First-principles data

Q: What does MACE-MPA-0 (machine-learned potential) give for Sr3Hf2NbO9 (strontium hafnium niobium oxide) (P4/mmm)?
A: The Hill shear modulus is 88.98 GPa, the E_VRH is 226.2 GPa, the c11 is 335.8 GPa, the c12 is 75.84 GPa, the c13 is 80.77 GPa and the c33 is 334.1 GPa.

Q: What does RPBE give for MgCdS2 (magnesium cadmium sulfide) (R3m)?
A: The effective mass of electrons is 0.20 m_e.

Q: What does revPBE+D3(BJ) give for Al6N3PAs2 (Cm) (ε_[001] = -4.5%, uniaxial)?
A: The volume is 14.5 Å^3/atom.

Q: What does MACE-MPA-0 (machine-learned potential) give for intermetallic MgAu2Al (P6_3/mmc) (ε_[0001] = -2%, uniaxial)?
A: The volume is 18.1 Å^3/atom.

Q: What does PBE give for cubic germanium telluride?
A: The bulk elastic modulus is 49 GPa.
In the lab, GeTe (R3m) shows a bulk modulus of 36.7 GPa (resonant ultrasound spectroscopy at room temperature).

Q: What does r²SCAN give for magnesium oxide (MgO) (Fm-3m) (at 6 GPa)?
A: The cell parameter a is 4.150 Å, the ρ_calc is 3.747 g/cc, the mean NN distance is 2.075 Å, the distance from oxygen to the closest atom in its first coordination shell is 2.075 Å, the d_max from O to its first coordination shell is 2.075 Å and the volumetric change is -3.201 %.
As measured, MgO (periclase, Fm-3m) at ambient pressure has a density of 3.58 g/cm³ (298 K). As measured, MgO (rocksalt, Fm-3m) at ambient pressure has a = 4.216 Å (bulk crystal).

Task: estimate the LDA result for In2GaPSb2 (P3m1).
Answer: volume 28.7 Å^3/atom

Task: estimate the r²SCAN result for Li6CSe (P-6m2).
Answer: electronic DOS in a window of about ±0.2 eV centered on the Fermi energy 0.088 states/eV per atom

Task: estimate the PBE result for SrAl2HfO6 (strontium aluminum hafnium oxide) (R32) (remark: doubtful: it includes the strain energy of another functional's geometry).
Answer: enthalpy of formation -2.99 eV atom⁻¹

Task: estimate the PBEsol result for Si5C4Ge (R3m) (at 5 GPa) (remark: doubtful: the cell's symmetry or starting geometry may have kept it from a lower structure).
Answer: volumetric change -0.167 %

Task: estimate the PBE result for TaOS (Cmmm) (at 2 GPa).
Answer: d_max from Ta to its first coordination shell 2.096 Å and volumetric change -1.137 %

Task: estimate the AM05 result for Ru2Si (ruthenium silicide) (P6_3/mmc) (with the lattice vectors of Ni2Si).
Answer: computed energy band gap 0.00 eV

Task: estimate the PBE result for body-centered cubic palladium.
Answer: electronic DOS in a window of about ±0.2 eV centered on the Fermi energy 1.341 states/eV per atom, mean Fermi speed 4.576 10⁵ m/s and energy with respect to the hexagonal close-packed structure 7.93 meV/atom

Task: estimate the PBE result for Co2P (Fm-3m) (on the lattice of Rh2P).
Answer: total magnetic moment per atom 0.00 μB/atom

Task: estimate the PBE result for Ge2Y2Te5 (P-3m1).
Answer: directionally averaged hole effective mass (harmonic mean) 1.032 m_e

Q: What does SevenNet-l3i5 (machine-learned potential) give for PbSnSTe (Pmm2) (biaxially strained by +0.5% in the (001) plane)?
A: The volume is 31.9 Å^3/atom.

Q: What does GLLB-SC give for silica (SiO2) (P6_222)?
A: The computed minimum direct band gap is 9.984 eV.
In the lab, SiO2 (P42/mnm) shows an optical gap of 8.75 eV (single crystal, 290 K, optical absorption threshold).

Task: estimate the PET-OMat-S (machine-learned potential) result for Hf2NbCN2 (Imm2).
Answer: enthalpy of formation -1.35 eV atom⁻¹

Q: What does PET-OMAD-S (machine-learned potential) give for Ti3VSi4 (titanium vanadium silicide) (Pmmm)?
A: The enthalpy of formation is -0.55 eV atom⁻¹.

Q: What does rev-vdW-DF2 give for TiMoTe4 (titanium molybdenum telluride) (P-6m2) (sheared by +1.5% between the [11-20] and [0001] axes)?
A: The computed energy band gap is 0.00 eV.

Q: What does PET-MAD-S 1.6 (machine-learned potential) give for KScO2 (potassium scandium oxide) (R-3m) (+3% [1-100] uniaxial strain, lateral dimensions fixed)?
A: The lowest q = 0 optical phonon frequency ν_opt (minus sign if imaginary) is 112.9 cm⁻¹.

Task: estimate the HSEsol result for Ga4AsP3 (Amm2).
Answer: computed energy band gap 1.88 eV
When GaP0.75As0.25 (alloy, F-43m) is measured, the band gap is 2.12 eV (300 K, indirect, single-crystal epitaxial film, optical measurement).

Task: estimate the PET-OMat-S+D3(BJ) (machine-learned potential) result for SrPbHf2O6 (strontium lead hafnium oxide) (Amm2) (ε_[010] = -1.6%, uniaxial).
Answer: volume 13.8 Å^3/atom

Task: estimate the LDA result for Ta5WC6 (C2/m) (remark: doubtful: it includes the strain energy of another functional's geometry).
Answer: enthalpy of formation -0.55 eV atom⁻¹

Task: estimate the PBEsol result for MoW3 (Fm-3m) (remark: doubtful: the k-mesh, or the interpolation on it, may be too coarse).
Answer: electronic DOS in a window of about ±0.2 eV centered on the Fermi energy 0.512 states/eV per atom and mean Fermi speed 5.299 10⁵ m/s

Q: What does PET-MAD-S 1.6 (machine-learned potential) give for BaSrHfZrO6 (R-3m) (ε_[1-100] = -2%, uniaxial)?
A: The strain energy is 4.444 meV/atom and the tension-positive uniaxial stress is -4.928 GPa.

Q: What does PBEsol give for TaWMoSi6 (Cm) (+3% shear strain between [100] and [010])?
A: The electronic DOS in a window of about ±0.2 eV centered on the Fermi energy is 0.253 states/eV per atom, the strain energy is 7.964 meV/atom and the shear stress is 6.182 GPa.

Q: What does RPBE give for K2OsCl5Br (I4mm)?
A: The volume is 31.2 Å^3/atom.

Q: What does PBEsol give for LuMn2Sb2 (P-3m1)?
A: The volume is 22.1 Å^3/atom.

Task: estimate the PBE+U result for intermetallic MgEu4Ni (F-43m).
Answer: volume 33.5 Å^3/atom

Task: estimate the revTPSS result for KCaCO3F (P-6m2).
Answer: effective mass of electrons 0.60 m_e

Q: What does PBEsol give for intermetallic Li2InSn (Fm-3m) (with the lattice vectors of Li2InPb)?
A: The lowest q = 0 optical phonon frequency ν_opt (minus sign if imaginary) is 71.07 cm⁻¹.